Computed values

Q: What does r2SCAN+rVV10 give for InDy₃Se₂ (#71) (remark: 4f levels left out)?
A: The calculated band gap is 0.00 eV.

Q: What does PBE0 give for La₂Si₃O₉ (#176)?
A: The calculated band gap is 7.01 eV.

Task: estimate the DD-r2SCANH with spin-orbit coupling result for TiTe7Se8O32 (P1).
Answer: calculated band gap 4.93 eV

Task: estimate the HSE06 hybrid DFT result for Y3ScO6 (Ia-3).
Answer: calculated band gap 5.40 eV

Task: estimate the G0W0 with spin-orbit coupling result for InCdLiSe₃ (#8).
Answer: calculated band gap 2.37 eV

Q: What does HSE06 hybrid DFT give for Cr₇PtMn₁₆O₃₂ (#2)?
A: The calculated band gap is 2.27 eV.

Q: What does HSE06 hybrid DFT give for La₄O₄SeS₂ (#38)?
A: The calculated band gap is 3.17 eV.

Task: estimate the r2SCAN meta-GGA result for V₁₂Ag₁₁LiF₇₂ (#12).
Answer: calculated band gap 1.04 eV

Task: estimate the HSE06+D3 result for ZrK₂I₆ (#148).
Answer: calculated band gap 2.62 eV

Q: What does r2SCAN meta-GGA give for WScB₃ (#63)?
A: The calculated band gap is 0.00 eV.

Q: What does G0W0 with spin-orbit coupling give for AlBi₃S₆ (#36)?
A: The calculated band gap is 1.64 eV.

Q: What does HSE06 hybrid DFT give for ZrCa₂O₄ (#61)?
A: The calculated band gap is 5.55 eV.

Task: estimate the r2SCAN meta-GGA result for Pt₂Ni₃ (#2).
Answer: calculated band gap 0.00 eV

Task: estimate the HSE06 hybrid DFT result for CaLiSb (#216).
Answer: calculated band gap 1.27 eV

Q: What does r2SCAN meta-GGA give for L10 PtNi (NM calculation)?
A: The calculated band gap is 0.00 eV.
In the lab, Pt0.5Ni0.5 (alloy, disordered fcc, Fm-3m) shows a band gap of 0 eV (a metal, no gap).

Q: What does HSE06 hybrid DFT give for FeGa₂S₄ (iron thiogallate) (#164)?
A: The calculated band gap is 1.84 eV.

Task: estimate the HSE06 hybrid DFT result for GaKSb₄ (#62).
Answer: calculated band gap 0.82 eV

Task: estimate the DD-RSH-CAM result for V₂Ca₄O₉ (#165).
Answer: calculated band gap 5.16 eV

Q: What does HSE06 hybrid DFT give for Ta₃GdO₉ (#15)?
A: The calculated band gap is 5.85 eV.

Q: What does HSE06 hybrid DFT give for Sc4CuS2 (Cmcm)?
A: The calculated band gap is 0.00 eV.

Q: What does DD-RSH-CAM with spin-orbit coupling give for InSbSe (#62)?
A: The calculated band gap is 1.07 eV.

Q: What does r2SCAN meta-GGA give for Ca5Nb4O15 (P-3c1)?
A: The calculated band gap is 3.62 eV.

Q: What does r2SCANh give for Cd2Ge2Sb3P (C2)?
A: The calculated band gap is 0.50 eV.

Task: estimate the HSE06 with spin-orbit coupling result for Hg₂MgS₃ (#44).
Answer: calculated band gap 1.53 eV

Task: estimate the HSE06 hybrid DFT result for galena (lead sulphide).
Answer: calculated band gap 0.81 eV
Experimentally, PbS (Fm-3m) has a band gap of 0.41 eV (bulk).

Task: estimate the r2SCAN+rVV10 result for LuPrSe₃ (#63) (remark: 4f levels left out).
Answer: calculated band gap 0.69 eV
Measurements on LuPrSe3 (Cmcm) find a band gap of 1.56 eV (powder, diffuse reflectance).

Q: What does HSEsol give for Cd₇PbRb₂₄I₄₀ (#119)?
A: The calculated band gap is 3.49 eV.

Q: What does HSE06 hybrid DFT give for CrCa₂₆F₅₄ (#71)?
A: The calculated band gap is 4.34 eV.

Task: estimate the HSE06 hybrid DFT result for Ge₃As₂Te₆ (#166).
Answer: calculated band gap 0.32 eV

Task: estimate the HSE06 hybrid DFT result for CoSc16Ge15O56 (R-3m).
Answer: calculated band gap 3.12 eV

Task: estimate the G0W0 with spin-orbit coupling result for MgBiLiO₄ (#74).
Answer: calculated band gap 2.84 eV

Task: estimate the HSEsol result for NiBi₂O₆ (#136).
Answer: calculated band gap 0.77 eV